HSE06 gives a ZnBeSe₂(010) slab (Pmc2₁, No. 26) (6.6 Å thin film) an E_surf of 0.40 J/m². rMGGAC gives Mg8In6AlCd (I4/mmm) a density of states within about 0.4 eV of the Fermi energy of 0.347 states/eV per atom. PBEsol predicts that ScVO3 (Pnma) has a net magnetic moment μ of 0.40 μB/atom. vdW-DF-C09 predicts that SbH₄Br (P4/nmm, No. 129) has a polycrystalline shear modulus in the Voigt-Reuss-Hill approximation of 12.11 GPa, a polycrystalline Young's modulus (Hill) of 31.29 GPa, an elastic constant C11 of 40.81 GPa, an elastic constant C12 of 9.95 GPa, an elastic constant C13 of 21.66 GPa and an elastic constant C33 of 40.47 GPa. r2SCAN gives SnCaGe₃O₉ (C2, No. 5) a mixing energy relative to CaGe₄O₉ and CaSn₄O₉ in the C2 structure of -39.13 meV per atom. r2SCAN gives a neutral Ca vacancy in CaMg2LaAg4 (R-3m) (32-atom cell) a density of states within about 0.4 eV of the Fermi energy of 0.548 states/eV per atom. PBEsol gives Fe substituting for Cr in Hf2CrN3 (P-3m1) (1 in 8) a density of states within about 0.4 eV of the Fermi energy of 0.271 states/eV per atom, a near-E_F spin polarization of -33.03 %, a M_tot per cell of 16.88 μB and a highest spin moment of any atom of 2.930 μB. PBEsol gives Ni substituting for Co in CoIn5 (I4/mcm) (1 in 4) a ΔE_sub of -0.48 eV. r2SCAN predicts that Al₇AgCa₂ (P4̄m2, No. 115) has an a-axis length of 4.261 angstrom and a unit-cell parameter c of 11.42 angstrom. r²SCAN+D3(BJ)-ATM gives TaHf₅C₂ (P3m1, No. 156) a density of states within about 0.4 eV of the Fermi energy of 0.686 states/eV per atom. HSE12 predicts that a 2D slab of PtHf₃S₈ (P2/m, No. 10) (thickness 1 layer) has a calculated band gap E_g of 2.31 eV. In the lab, InSe (P63/mmc) shows a band gap of 1.34 eV (as the energy of the lowest free exciton, at 17 K, by optical absorption, on a single crystal). LAK predicts that a Ga-for-In substitution in beta-InSe (1 out of 16) has a calculated widest band gap in the vicinity of the Fermi level of 1.253 eV and a calculated HOMO-LUMO energy gap ΔE_HL of 1.253 eV. optB88-vdW predicts that AlMg₃Pd₄ (Im3̄m, No. 229) has a density of states within about 0.4 eV of the Fermi energy of 0.374 states/eV per atom. PBEsol predicts that a neutral native Bi interstitial in BiLa₄AsSe₂ (P2/m, No. 10) (32-site supercell) has a density of states within about 0.4 eV of the Fermi energy of 0.487 states/eV per atom. r2SCAN predicts that a sheet of InGa3Se4 has an a-axis length of 3.831 angstrom, a b of 6.649 angstrom and an out-of-plane distance between the outermost atoms of 5.035 angstrom. r²SCAN-L predicts that a neutral Sn vacancy in Sn₂Pd₆Te (P6̄2m, No. 189) (27-site supercell) has a density of states within about 0.4 eV of the Fermi energy of 0.340 states/eV per atom.